Simulation summary

Compound & Space group & System & Method & Remark & Result & lab value \\
\hline
rhombohedral Cd$_{4}$SSe$_{2}$Te & R3m, No. 160 & - & DFT-PBEsol & - & formation energy from the elements -0.52 eV per atom & - \\
β-silver cadmium iodide & I$\bar{4}$2m, No. 121 & - & r²SCAN+rVV10 & - & formation energy from the elements -0.67 eV per atom & - \\
monoclinic ordered Sn$_{0.25}$Si$_{0.75}$ & Cm, No. 8 & - & DFT-r2SCAN & - & mean nearest-neighbour (NN) distance of silicon for a coordination number of 4 2.448 angstrom & - \\
rhombohedral manganese metasilicate & R$\bar{3}$, No. 148 & - & DFT-PBEsol & doubtful & conduction-band effective mass 6.46 m_e & - \\
triclinic AsF$_{4}$ & P1, No. 1 & at 1.5 GPa & r²SCAN+D3(BJ) & - & theoretical band gap 5.53 eV & - \\
orthorhombic Pt$_{4}$AuCuSn$_{2}$ & Amm2, No. 38 & - & DFT-PBEsol & - & lowest optical phonon frequency at Γ (imaginary shown as negative) 19.08 cm^-1; λ$_{ep}$ 0.476; average distance an electron travels between collisions at room temperature 7.037 nm & - \\
rhombohedral zirconium disulfide & R$\bar{3}$m, No. 166 & at 2 GPa & PET-OMAD-S+D3(BJ) (machine-learned potential) & - & mean atomic volume 20.1 A^3/atom & - \\
HfZr3Zn2 & P4mm & - & DFT-PBEsol & - & formation energy from the elements -0.18 eV per atom & - \\
TiPt2 & Immm & - & DFT-HSE06 & - & theoretical band gap 0.00 eV & - \\
tetragonal Cu$_{3}$Sn & I4/mmm, No. 139 & - & DFT-PBEsol & - & mean atomic volume 13.8 A^3/atom & Cu3Sn (Cmcm): volume 14.29 Å³/atom (293 K, diffraction) \\
trigonal CsSrBiBr$_{6}$ & P312, No. 149 & -0.8% biaxial strain in the (11-20) plane & r²SCAN+D4 & - & theoretical lowest direct bandgap 4.041 eV & - \\
orthorhombic Ba$_{6}$Sr$_{2}$MgCa$_{3}$ & Imm2, No. 44 & - & GAM & - & lowest optical phonon frequency at Γ (imaginary shown as negative) 25.44 cm^-1 & - \\
Ba4O3 & P-43m & +1.2% biaxial strain in the (111) plane & DFT (LDA) & - & strain energy per atom 1.213 meV/atom; mean in-plane stress σ$_{∥}$ (positive = tensile) 0.620 GPa & - \\
rhombohedral NaRhS$_{2}$ & R$\bar{3}$m, No. 166 & - & DFT-PBEsol & doubtful & ε$_{∞}$ (isotropic average) 11.54; average lattice thermal conductivity at room temperature 9.157 W/(m K); lattice thermal conductivity perpendicular to the c axis at room temperature 12.54 W/(m K); c-axis component of the lattice thermal conductivity tensor at room temperature 2.400 W/(m K); average lattice thermal conductivity of the isotopically pure crystal at room temperature 9.177 W/(m K); directionally averaged long-wavelength refractive index 3.397 & - \\
monoclinic SrSn$_{2}$Sb$_{2}$ & C2/m, No. 12 & - & DFT-r2SCAN & - & unit cell dimension a 7.778 angstrom; length of lattice vector b 4.509 angstrom; c-axis lattice parameter 9.702 angstrom; crystal density 5.755 g/cm³; mean NN distance 3.049 angstrom; mean nearest-neighbour (NN) distance of antimony for a coordination number of 6 3.168 angstrom & - \\
monoclinic GaIn$_{3}$P$_{3}$Sb & Cm, No. 8 & - & PET-OMat-S (machine-learned potential) & - & formation energy from the elements -0.15 eV per atom & - \\
orthorhombic Ba$_{2}$Mg$_{2}$Al$_{5}$Ga & C222, No. 21 & - & DFT (LDA) & - & formation energy from the elements -0.28 eV per atom & - \\
tetragonal Ti$_{2}$SiAsTe$_{2}$ & P$\bar{4}$m2, No. 115 & - & HSE06+D3(BJ) & - & single-crystal elastic constant C33 66.18 GPa; single-crystal elastic constant C44 48.71 GPa; polycrystalline Poisson's ratio ν (Hill average) 0.201 & - \\
cubic HfRhCuAl & F$\bar{4}$3m, No. 216 & - & DFT-HSE06 & - & single-crystal elastic constant C44 49.27 GPa; polycrystalline Poisson's ratio ν (Hill average) 0.388; aggregate compressional wave velocity V$_{P}$ 4.678 km s⁻¹; transverse elastic wave velocity in the polycrystal 2.004 km s⁻¹; θ$_{D}$^el 272.0 K & - \\
cubic TiIrCuAl & F$\bar{4}$3m, No. 216 & - & r²SCAN+rVV10 & - & density of states N(E) averaged over approximately E$_{F}$ ± 0.2 eV 0.774 states/eV per atom; mean Fermi speed 2.991 10⁵ m/s; direction-averaged ω$_{p}$ 3.934 eV; directionally averaged resistivity–mean free path product 10.56 10⁻¹⁶ Ω m² & - \\
trigonal ScAgSe$_{2}$ & P3m1, No. 156 & on the lattice of ScAgS2 & DFT-PBEsol & - & theoretical lowest direct bandgap 1.244 eV & - \\
orthorhombic In$_{2}$SiO$_{5}$ & Cmcm, No. 63 & - & DFT-r2SCAN & - & conduction-band effective mass 0.29 m_e & - \\
ZnTiN2 & I-42d & - & DFT-PBEsol & - & lowest optical phonon frequency at Γ (imaginary shown as negative) 151.8 cm^-1; ε$_{∞}$ (isotropic average) 8.202; average lattice thermal conductivity at room temperature 25.90 W/(m K); c-axis component of the lattice thermal conductivity tensor at room temperature 27.83 W/(m K); average lattice thermal conductivity of the isotopically pure crystal at room temperature 27.04 W/(m K); directionally averaged long-wavelength refractive index 2.864 & - \\
monoclinic gallium(III) sulfide & - & +2.4% biaxial strain in the (001) plane & SCAN+rVV10 & - & strain energy per atom 6.748 meV/atom; mean in-plane stress σ$_{∥}$ (positive = tensile) 1.753 GPa & - \\